With DFT-PBEsol, we obtain for orthorhombic CaIrGaSn [Cmc2_1, orthorhombic] (P = 2 GPa) a volume of 20 Å³ per atom.
With PET-MAD-S 1.6+D3(BJ) (machine-learned potential), we obtain for cubic zinc peroxide [Pa-3, cubic] (ε_[111] = -3%, uniaxial) a volume of 9 Å³ per atom.
Calculations on monoclinic V3Si4Ge2 [C2, monoclinic] with DFT-PBEsol yield a volume of 13 Å³ per atom.
With MACE-MPA-0 (machine-learned potential), we obtain for tetragonal Sc5Pt4Mg [P4/mmm, tetragonal] a volume of 19 Å³ per atom.
With DFT-PBEsol, we obtain for monoclinic FeCo6Pt7 [C2/m, monoclinic] a volume of 13 Å³ per atom.
In the lab, UMn4Al8 (I4/mmm) shows a volume of 15.17 Å³/atom (diffraction). With MACE-MPA-0 (machine-learned potential), we obtain for UMn4Al8 [I4/mmm] a volume of 15 Å³ per atom.
Calculations on hexagonal Hf4Si2GeZn [P-6m2, hexagonal] with HISS yield a volume of 20 Å³ per atom.
With PET-MAD-S 1.6 (machine-learned potential), we obtain for tetragonal Mg4Pd3In [P4/mmm, tetragonal] (ε_[001] = +1.2%, uniaxial) a volume of 17 Å³ per atom.
Calculations on trigonal BeZn5Se2Te4 [P3m1, trigonal] with DFT-PBEsol yield a volume of 25 Å³ per atom.
Calculations on trigonal In7GaSe4S4 [P3m1, trigonal] (ε_[0001] = +1.5%, uniaxial) with r2SCAN+D3(BJ) yield a volume of 28 Å³ per atom.
With GFN1-xTB (tight binding), we obtain for trigonal Pb6SSe4Te [P3m1, trigonal] (-1.2% isotropic strain within the (0001) plane) a volume of 26 Å³ per atom.
Calculations on Ca3Cu2O4Cl2 [I4/mmm] (-1% biaxial strain in the (100) plane) with PET-OMat-S (machine-learned potential) yield a volume of 15 Å³ per atom.